DFT results

At the r2SCAN+rVV10 level, NdMg5Sb4 in P-3m1, No. 164 shows a bulk modulus of 50 GPa. According to r2SCAN, SmAuCd in P-62m, No. 189 has a density of 10.88 g/cm³, an energy above competing phases of -42 meV/atom and a states at Fermi level of 0.74 per eV per atom. At the r2SCAN level, the (212) surface of ZrPt2Cu in P4/mmm shows a work function of 4.3 eV. At the HSE06 level, CsBi5Te8 in C2/m, No. 12 shows a calculated band gap of 1.2 eV. At the r2SCAN level, a dilute P solute in ZrSi2 in Cmcm shows a heat of solution of P of -0.13 eV, a heat of solution of P at saturation of 1.02 eV and a change of volume by one atom of P of -1.3 Å³. According to HSE06, Pr7InNb8O32 in C2, No. 5 (remark: 4f levels left out) has a calculated band gap of 4.9 eV. At the BEEF-vdW, on RPBE's structures level, the (02-21) surface of Ti7Sn4 in R-3m, No. 166 shows an adsorption energy of Cl by BEEF-vdW of -2.55 eV. According to r2SCAN+rVV10, Ag3Tl3P2 in R-3m, No. 166 has a bulk modulus of 40 GPa. At the G0W0 from r2SCAN level, SrSnGeO5 in P-1, No. 2 shows a calculated band gap by G0W0 of 5.23 eV. According to r2SCAN+rVV10, the (10-2) surface of Pt5S4 in P21/c, No. 14 has a surface energy of 1.0 J/m2. According to r2SCAN, Ba2CaCu2HgO6 in P4/mmm has a volume of 16 Å³/atom. At the r2SCAN+U level, Ca8Cr7SbF40 in P-1 shows a formation energy of -3.5 eV/atom. According to r2SCAN, Ti2VC3 in Immm, No. 71 has an elongation of the equilibrium shape of 1, a flatness of the equilibrium shape of 1, a mean surface energy of the equilibrium shape of 1.535 J/m², a formation energy of a 5 nm particle of -0.696 eV per atom and a sphericity of the equilibrium shape of 0.81. According to r2SCAN+rVV10, LiRhGe4 in I4/mcm, No. 140 has a net magnetic moment of 0.0 μB/atom. At the r2SCAN level, In2HfO5 in Pnma, No. 62 shows a bulk modulus of 161 GPa. At the HSE06 level, chalcopyrite AgAlTe2 shows a calculated least direct gap of 2.06 eV and a calculated band gap with spin-orbit coupling of 1.86 eV. As measured, it has a band gap of 2.35 eV (chalcopyrite) and a band gap of 2.3 eV. According to derived from HSE06, and from the study of doping limits (r2SCAN, against HSE06's band edges), PdSO4 in C2/c, No. 15 has a span between the two doping limits of 2.96 eV. At the r2SCAN level, AcPtAl in P213, No. 198 shows a calculated band gap of 0.0 eV. According to HSE06, HfZr2N4 in Pnma, No. 62 has a calculated least direct gap of 2.02 eV, a density of 8.12 g/cm³ and an energy above competing phases of -7 meV/atom. According to rev-vdW-DF2, InSbSe3 in R3m, No. 160 has a density of 5.96 g/cm³ and an energy above competing phases of -10 meV/atom. As measured, InSbSe3 (α, orthorhombic) has a density of 6.16 g/cm³. According to HSE06, TbAgSe2 in I41md, No. 109 has a formation energy of -1.4 eV/atom. At the r2SCAN+rVV10 level, LaTh2As3 in C2/m, No. 12 shows a formation energy of -1.7 eV/atom. At the r2SCAN level, the point defect V_S× in Cu2ZnGeTe2S2 in P1, No. 1 (sulfur-rich environment) shows a formation energy of 2.3 eV. According to r2SCAN+rVV10, the point defect V_Se× in HgIn2Se3 in R3m, No. 160 has a change of the net moment by a vacancy of 0.00 μB.